| Compound | Symmetry | System | Functional | Result | measured |
|---|---|---|---|---|---|
| HfNi5 | F-43m | - | r2SCAN | theoretical density 10.82 g/cm³; energy relative to the most stable decomposition products 19 meV per atom; cohesive energy of the solid 5.25 eV per atom; DOS at E_F 0.71 per eV per atom | - |
| hexagonal Ir2ReLi | P-6m2 | - | PBE | net magnetic moment μ 0.00 μB/atom | - |
| monoclinic YCBr | C2/m | - | r²SCAN+rVV10 | formation energy from the elements -1.31 eV per atom | - |
| InP (dopant: Be, doping level: 2×10¹⁴/cm³, strain: +0.6%) | - | - | effective-mass theory with HSE06 parameters and dopant level, in ionisation statistics | freeze-out temperature 53.9 K | - |
| spinel Sn2GeN4 | - | - | r²SCAN+rVV10 | net magnetic moment μ 0.00 μB/atom | - |
| ScGeO2N | P63/mmc | - | HSE06 | computed VBM–CBM gap 3.30 eV | - |
| Sn in Si(001) at +0.9% strain under Cl at Δμ = −0.03 eV | - | - | LDA | γ_surf 0.340 J/m²; chemical-potential margin to the nearest phase boundary 1 eV; ΔE_seg -0.100 eV | - |
| solid solution of 3 mol% GaSb in GaAs, Be-doped at a level of 10^19.87 cm⁻³, grown under hydrogen (10^−3 bar, 700 °C, anion share 0.92) and thermally annealed at 350 °C | - | - | r²SCAN | log₁₀(p/cm⁻³) 19.87; acceptor transition level relative to the VBM 0.0199 eV; dopant supersaturation -0.0784 eV | - |
| rhombohedral Sm4Ba3O9 | R3 | - | r2SCAN | volume per atom 18.3 Å^3/atom | - |
| B2 MgSc (111) | - | - | r2SCAN | work function φ 3.20 eV | - |
| NpBi | Fm-3m | - | r2SCAN | maximum magnetic moment on an individual atom 3.86 μB; unsigned degree of spin polarisation at E_F 77 % | ordered moment 2.42 μB (for Np) |
| triclinic VCrTlO7 | P1 | - | r²SCAN+U | net magnetic moment μ 0.00 μB/atom | - |
| Ca4AuSi3 | Amm2 | - | r2SCAN | formation energy from the elements -0.65 eV per atom | - |
| K2Hf3Se6 | C2/m | (001) surface | PBE | work function φ 1.50 eV | - |
| tetragonal lanthanum oxybromide | P4/nmm | - | r²SCAN+rVV10 | theoretical density 6.13 g/cm³; energy relative to the most stable decomposition products -184 meV per atom; cohesive energy of the solid 6.19 eV per atom | density 6.11 g/cm³ (PbFCl type, X-ray density from lattice constants, X-ray diffraction) |
| delafossite CuCoO2 | R-3m | - | r2SCAN | bulk elastic modulus 206 GPa | - |